First-principles data

BaLaPd2 [Pmmn]
functional: r²SCAN
net moment: 0.0 μB per atom

SrCa2GeS4 [#156]
functional: r²SCAN
net moment: 0.0 μB per atom

Sr8Ag7Cu(AsO4)8 [#5]
functional: r2SCANh
net moment: 0.0 μB per atom

CdHf2Zr2N3 [P63/mmc]
functional: r²SCAN
net moment: 0.0 μB per atom

Ag15CuCd8Ge8Se32 [#81]
functional: HSEsol
net moment: 0.0 μB per atom

HgS8 [#5]
functional: r2SCAN+rVV10
net moment: 0.0 μB per atom

FeGe (iron germanide) [#194]
functional: r²SCAN
net moment: 0.0 μB per atom
experiment: FeGe (cubic B20, P213): saturation moment per atom 0.5 μB

CaBeSi2P4 [#7]
functional: HSE
net moment: 0.0 μB per atom

La7Cu8RhO16 [#2]
functional: r²SCAN
net moment: 0.0 μB per atom

GeSiSe4 [#4]
functional: r2SCAN+D4
net moment: 0.0 μB per atom

Li2Ba3CaSi2N6 [#9]
functional: r²SCAN
net moment: 0.0 μB per atom

Zn28PdO30 [#8]
functional: HSE
net moment: 0.0 μB per atom

La23GdCu7MnO48 [#8]
functional: r2SCAN+U
remark: the magnetic order is undecided
net moment: 0.1 μB per atom

Be2GaPN4 [I-4]
functional: HSE
net moment: 0.0 μB per atom

Ge7Se12F4 [I-4]
functional: HSE06+D3
net moment: 0.0 μB per atom

CuHgSeBr [#51]
functional: HSE06+D3
net moment: 0.0 μB per atom

HgHfN2 [#166]
functional: r2SCAN+rVV10
net moment: 0.0 μB per atom

Co4IrPd4 [#139]
functional: r²SCAN
net moment: 1.1 μB per atom

Ti7MoN8 [#38]
functional: r²SCAN
net moment: 0.0 μB per atom

half-Heusler MnAuSn
functional: r²SCAN
net moment: 1.4 μB per atom
experiment: saturation moment per atom 1.267 μB (saturation magnetisation)

ReAl2 [I4/mmm]
functional: r²SCAN
net moment: 0.3 μB per atom

Ca4SiTe2 [#122]
functional: r2SCANh
net moment: 0.0 μB per atom

Hf3Cu2Ag [Fd-3m]
functional: r²SCAN
net moment: 0.0 μB per atom

Li2SrSiO4 [P3121]
functional: HSE
net moment: 0.0 μB per atom

BaP2N4 [#182]
functional: r2SCAN+rVV10
net moment: 0.0 μB per atom

SrZn15S16 [#6]
functional: GGA-PBEsol
net moment: 0.0 μB per atom

Zr2TaC3 [#164]
functional: r²SCAN
net moment: 0.0 μB per atom

Tm3CuGeS7 [#173]
functional: r²SCAN
remark: 4f moments left out
net moment: 0.0 μB per atom

NaErPd6O8 [Pm-3]
functional: r²SCAN
remark: 4f moments left out
net moment: 0.0 μB per atom

TiHgGa2 [#123]
functional: r²SCAN
net moment: 0.0 μB per atom

MgZrRh2 [#225]
functional: r²SCAN
net moment: 0.0 μB per atom

Hf4Zr8C8S5 [R3m]
functional: r²SCAN
net moment: 0.0 μB per atom